Formula & Symmetry & System & lab value & Method & Remark & Result \\
\hline
Al$_2$Co$_4$NiPt & C2/m, no. 12 & Ge$_{Al}$, 1 out of 8 & - & HSE06 & doubtful: it includes the strain energy of another functional's geometry & substitution energy E$_{sub}$ 1.02 eV \\
BCaCuNi$_3$ & P6/mmm, no. 191 & Ag$_{Cu}$, 1 out of 6 & - & r2SCAN & - & substitution energy E$_{sub}$ 0.25 eV \\
Au2Cu2Sn & I4mm & - & - & r2SCAN & - & cell length a 3.414 Å; c lattice constant 14.11 Å \\
K$_2$O$_6$RuTi & Fm-3m, no. 225 & V$_{Ti}$ (q = 0), supercell size: 40 atoms, reference: pure elements & - & MACE-MPA-0 (machine-learned potential) & - & formation enthalpy 10.62 eV \\
Cr & Pm-3n, no. 223 & - & Cr (Im-3m): volume 11.99 Å³/atom (diffraction) & r2SCAN & - & volume 11.5 A^3/atom \\
Y2Zn2Al & P4/mbm & - & - & r2SCAN & - & volume 21.6 A^3/atom \\
BaGa5 & - & (10-10) film, about 8 Å thick, with Au for the outermost Ga & - & HSE06 & - & work function φ 3.74 eV \\
Al$_2$In$_2$N$_3$Sb & Pm, no. 6 & V$_{In}$ (q = 0) (site 2 of 4), supercell size: 32 atoms, reference: pure elements & - & r2SCAN & doubtful: a reported test of magnetic order or of stability may not show what is said of it & formation enthalpy 1.11 eV \\